Computed values

We ran PET-OMAD-S (machine-learned potential) on CdHgS2 (P-4m2) and found that its V/N is 25.0 Å³/atom.
We ran PBEsol on Ru4Cu3Ag (R-3m) and found that its V/N is 13.2 Å³/atom.
We ran PBEsol on MgZnSn2O6 (R3) and found that its V/N is 11.4 Å³/atom.
We ran CHGNet 0.3.0+D3(BJ) (machine-learned potential) on WMoSe4 (C2/m) and found that its V/N is 19.9 Å³/atom.
We ran PBE+D3(BJ) on Sn4S7Se (Cm) and found that its V/N is 22.9 Å³/atom.
When M'-YTaO4 (P2/c) is calculated with MACE-MPA-0+D3(BJ) (machine-learned potential), the V/N is 12.4 Å³/atom. When YTaO4 (P2/c) is measured, the volume is 12.22 Å³/atom (diffraction).
We ran PBE on CdZn4O5 (Cm) and found that its V/N is 13.1 Å³/atom.
We ran PET-MAD-S 1.6+D3(BJ) (machine-learned potential) on rock-salt NaBr (Fm-3m) and found that its V/N is 25.5 Å³/atom. When it is measured, the volume is 26.65 Å³/atom (305 K, diffraction).
We ran PET-OMat-S (machine-learned potential) on AuAg3 (Pmmn) and found that its V/N is 17.8 Å³/atom.
When ZnInAlO4 (R3m) is calculated with r2SCAN, the V/N is 11.2 Å³/atom.
We ran PBE on TiSi2O6 (C2) and found that its V/N is 15.4 Å³/atom.
When Cu2InAlO4 (P-3m1) is calculated with MACE-MPA-0 (machine-learned potential), the V/N is 12.3 Å³/atom.
When GeSi3O8 (Cmmm) is calculated with PBE, the V/N is 8.4 Å³/atom.
When Mn2CoNi (P4/mmm) is calculated with MEAM (force field) (remark: doubtful: it relaxed to a cell whose proportions differ from the given one's by over 8%), the V/N is 11.5 Å³/atom.
We ran SevenNet-0 (machine-learned potential) on ZrPtGe (F-43m) and found that its V/N is 20.0 Å³/atom. When ZrPtGe (Pnma) is measured, the volume is 16.91 Å³/atom (295 K, diffraction).
When WMoS2Se2 (Pm) is calculated with PBE+D3(BJ), the V/N is 18.4 Å³/atom.
When zircon LuVO4 is calculated with SevenNet-0 (machine-learned potential), the V/N is 13.1 Å³/atom. Experimentally, it has a volume of 12.80 Å³/atom (298 K, diffraction).
We ran PBE on W2MoGe3Si3 (Cm) and found that its V/N is 14.5 Å³/atom.
When Cu3AgSO (R3m) is calculated with PBE, the V/N is 17.2 Å³/atom.
When C14 TaCo2 is calculated with PET-OMAD-S (machine-learned potential), the V/N is 12.2 Å³/atom. In the lab, TaCo2 (Fd-3m) shows a volume of 12.59 Å³/atom (diffraction).
We ran PBE on ZrTiN2 (R-3m) and found that its V/N is 10.9 Å³/atom.
We ran SevenNet-0 (machine-learned potential) on HfTiSi4 (P2/c) and found that its V/N is 15.1 Å³/atom.
When PbSnSTe (Cm) is calculated with r²SCAN+rVV10, the V/N is 29.2 Å³/atom.
We ran MACE-MPA-0 (machine-learned potential) on PbSiGe2 (R3m) and found that its V/N is 26.4 Å³/atom.